Calculated properties

| Compound | Space group | Case | experiment | Method | Computed smallest direct gap [eV] |
|---|---|---|---|---|---|
| MgScSe₂I | I-4m2 | - | - | WC | 1.781 |
| BaHgGeSe4 | Ama2 | +3.6% shear strain between [001] and [010] | unstrained BaHgGeSe4 (Ama2): band gap = 2.49 eV (powder) | HSE06@PBE | 2.212 |
| SbTaCl8 | Cmmm | at 0.5 GPa | - | HSE06@PBE | 2.167 |
| GaBP₂ | P-4m2 | - | - | HSE | 1.474 |
| 21R-SiC | R3m | ε_biax = +3.6% in the (0001) plane | unstrained SiC (cubic, F-43m): smallest direct gap = 6.0 eV (300 K) | DFT-LDA | 2.853 |
| HfPtSe₄ | - | two-dimensional structure | - | GGA-PBEsol | 0.649 |
| GaAl2Sb3 | I-4m2 | +1% uniaxial strain along [001], other dimensions held | - | r²SCAN | 1.065 |
| WS₂ | - | two-dimensional structure, uniaxial strain of +3.2% in the sheet plane, transverse to the shortest primitive vector | - | HSE06@PBE | 2.131 |
| KInS2 | R-3m | - | - | HSE06@PBE | 3.126 |
| tetragonal YOCl | P4/nmm | shear strain of +1.12% between the [001] and [100] directions | - | GGA-PBE | 5.126 |
| Pb₃Hf₂TiO₉ | P4/mmm | under an applied pressure of 8 GPa | - | r²SCANh | 2.783 |
| Y₂PF₃ | Cmmm | under an applied pressure of 4 GPa | - | GGA-PBEsol | 0.854 |
| PbGeTi2O6 | P4/mmm | - | - | PBE+U | 2.365 |
| W3MoO12 | Amm2 | +2.4% uniaxial strain along [010], other dimensions held | - | GGA-PBE | 0.325 |
| NaLiB₂O₄ | I-4 | -1.2% strain applied along the [110] axis | - | SCAN | 7.470 |
| YPbSbI₂ | P-6m2 | - | - | PBE0 | 1.672 |